At the SevenNet-0 (machine-learned potential) level, trigonal Cd₃S₂Te in P3m1 shows a cell volume per atom of 29.3 Å³/atom.

According to DFT-LDA, hexagonal AlBN₂ in P-6m2 (at a pressure of 4 GPa) has a cell volume per atom of 10.7 Å³/atom.

At the SevenNet-l3i5 (machine-learned potential) level, monoclinic SnGeSi₂O₈ in P2/m (under biaxial strain of +0.75% in the (001) plane) shows a ΔE vs. the undeformed cell of 1.275 meV per atom and a mean in-plane stress (negative in compression) of 2.885 GPa.

Experimentally, unstrained Fe0.5Ni0.5 (alloy, Fm-3m) has a saturation moment per atom of 1.69 μB (experimental value quoted from Swartzendruber et al.). According to DFT (PBE), NiFe in C2/m (-1.5% biaxial strain in the (100) plane) has a net magnetic moment μ of 1.63 μB/atom.

At the SevenNet-0 (machine-learned potential) level, HfNb2CN2 in P3m1 shows a c44 of 131.2 GPa, a Poisson's ratio (Voigt–Reuss–Hill average) of 0.360, a longitudinal wave speed cL in a polycrystal of 6.718 km s⁻¹, a S-wave velocity of the polycrystalline material of 3.145 km s⁻¹ and a θD^el of 467.8 K.

At the r2SCAN meta-GGA level, monoclinic Ti₃PdSi₄ in Pm (under biaxial strain of -1% in the (001) plane) shows a largest Pd–ligand distance in the first coordination shell of 2.941 Å and an out-of-plane strain ε⊥ for the (001) orientation of 1.632 %.

At the MS2 level, monoclinic La₂YScO₆ in Pm (remark: doubtful) shows a reciprocal of the direction-averaged inverse hole effective mass of 2.638 m_e.

At the DFT (PBEsol) level, tetragonal Fe₂Co₃Ni₃ in P4mm (under biaxial strain of -1.5% in the (001) plane) shows a net magnetic moment μ of 1.48 μB/atom.

According to DFT (PBEsol), monoclinic Hf₃CN₂ in P2₁/m (under biaxial strain of -2% in the (001) plane) has a computed electronic band gap of 0.00 eV.

At the MACE-MPA-0 (machine-learned potential) level, MoMn in Cmmm shows a cell volume per atom of 13.7 Å³/atom.

At the PET-MAD-S 1.6 (machine-learned potential) level, orthorhombic Cd₃AsP in Cmme shows a compression modulus of 57 GPa.

According to MACE-MPA-0 (machine-learned potential), rhombohedral Mg₆CdO₇ in R-3m has a shear modulus (VRH average) of 93.82 GPa, a Hill-averaged Young's modulus of 231.9 GPa, a c11 of 284.1 GPa, a c12 of 81.08 GPa, a c13 of 71.48 GPa and a c33 of 301.6 GPa.